{"compound": "Ba3NiON2", "space_group": "P4/mmm", "method": "r²SCAN", "net magnetic moment μ [μB per atom]": 0.00}
{"compound": "Li2Co3MnO8", "space_group": "C2/m", "method": "r²SCAN+U", "net magnetic moment μ [μB per atom]": 0.00}
{"compound": "triclinic V2Mn3Si3O12", "space_group": "P-1", "method": "r²SCAN+U", "net magnetic moment μ [μB per atom]": 0.95}
{"compound": "hexagonal AlIrU", "space_group": "P-62m", "method": "r²SCAN", "net magnetic moment μ [μB per atom]": 0.00, "observed": "saturation moment per atom 0.32 μB (magnetization)"}